First-principles data

FeNiBeSi [P4/nmm] by PBE → G 120 GPa, E-modulus 303 GPa
NaCrTe2 [R-3m] by r2SCAN → D_calc 5.19 g/cm³, formation energy ΔEcp relative to the most competing phases 12 meV/atom, cohesive energy Ec 3.03 eV per atom
WCrRe2B2 [Fmm2] by r2SCAN → D_calc 15.50 g/cm³, cohesive energy Ec 6.75 eV per atom, total DOS at the Fermi energy 0.539 per eV per atom
VWCl6 [R-3] by r2SCAN+U → theoretical minimum direct band gap 0.65 eV
Li2CrH7 [Imm2] by r2SCAN → D_calc 1.78 g/cm³, formation energy ΔEcp relative to the most competing phases 105 meV/atom, cohesive energy Ec 2.41 eV per atom
BaThO3 [Pnma] by r2SCAN → bulk modulus K 117 GPa
Rb2SnCl6 [Fm-3m] by r2SCAN+rVV10 → bulk modulus K 18 GPa
BaSrMn2O6 [P-6m2] by r2SCAN+U → highest magnetic moment on any atom 2.53 μB, saturation magnetisation μ_0M_s 0.00 T, FM stabilisation energy against the most favourable competing order -110 meV per magnetic atom
Mn5Fe2ZnC2 [Immm] by r2SCAN → atomic volume 12.1 Å³/atom
Ba2NiWO6 [I4/mmm], no spin by r2SCAN+U → atomic volume 13.5 Å³/atom; vs measured: Ba2NiWO6 (Fm-3m): volume = 13.12 Å³/atom (diffraction)
Li3CuO2 [Ibam] by HSE06 with spin-orbit coupling → offset of the smallest direct gap above the band gap from the HSE06 hybrid functional with spin-orbit interaction 0.00 eV
A15 Nb3Ge by r2SCAN → atomic volume 17.0 Å³/atom; vs measured: volume = 17.25 Å³/atom (diffraction)
Ba3Hf2GeO9 [P-3m1] by r2SCAN → D_calc 8.04 g/cm³, formation energy ΔEcp relative to the most competing phases 31 meV/atom, cohesive energy Ec 6.46 eV per atom
Ho3Hg [Pnma] by r2SCAN (remark: 4f levels left out) → theoretical band gap 0.00 eV
double perovskite Ba2MgTeO6 by HSE06 → theoretical minimum direct band gap 4.09 eV
Yb4Mg3Ga [Im-3m] by r2SCAN → net spin moment 0.08 μB/atom
La2Ag2O2Br5 [C2/m] by HSE06 → theoretical band gap 1.90 eV
Ca4Al5B11O28 [P2] by r2SCAN → atomic volume 8.8 Å³/atom
Ac2MnFeO6 [C2/m] by r2SCAN+U → atomic volume 12.8 Å³/atom
SnMo2F8 [Cm] by r2SCAN+U → maximum altermagnetic spin splitting 0.12 eV, average altermagnetic spin splitting 0.021 eV, energy of the lowest non-altermagnetic order relative to the lowest altermagnetic order 0.1 meV per magnetic atom
AgS2 [Pnnm] by PBE → atomic volume 20.6 Å³/atom
NiAs-type CoSe, double counting: fixed, kelvin: 600 by PBEsol+DMFT at 600 K with a fixed double counting, paramagnetic → energy gap from paramagnetic DMFT 0.0 eV, m*/m_band (DMFT) 2.8, Sommerfeld coefficient γ per formula unit from DMFT 14.8 mJ/(mol K²), largest PM-state long-lived site magnetic moment along one axis calculated with DMFT 0.8 μB, largest instantaneous local magnetic moment along one axis from DMFT 1.59 μB
CsMnCrBr6 [P63/mmc] by r2SCAN → highest magnetic moment on any atom 4.44 μB, saturation magnetisation μ_0M_s 0.33 T, FM stabilisation energy against the most favourable competing order 25 meV per magnetic atom
GdPd [Pm-3m] by r2SCAN → highest magnetic moment on any atom 7.12 μB, saturation magnetisation μ_0M_s 0.00 T, Fermi-level spin polarization magnitude 0.0 %, FM stabilisation energy against the most favourable competing order -5 meV per magnetic atom; vs measured: GdPd (CrB type, Cmcm): saturation magnetisation = 2.02 T (polycrystal, 3.95 K, vibrating sample magnetometer)
Al3BP4 [P63mc] by HSE06 → theoretical minimum direct band gap 1.71 eV
La2TiO5 [P21/m] by r2SCAN → net spin moment 0.00 μB/atom
TlMnCl3 [P4/mbm] by r2SCAN+U → atomic volume 25.3 Å³/atom
O3-type NaCrS2, start: HSE06 by DFT (HSE06) → HSE06 starting-point band gap for G0W0 2.37 eV
Y2FeRh3 [P63/mmc] by r2SCAN → theoretical band gap 0.00 eV
CdTa2O6 [P-31m] by HSE06 → theoretical band gap 5.01 eV
K3WN3 [C2/m] by HSE06 → theoretical band gap 2.14 eV
CoFeO(PO4) [C2/c] by r2SCAN → theoretical minimum direct band gap 0.74 eV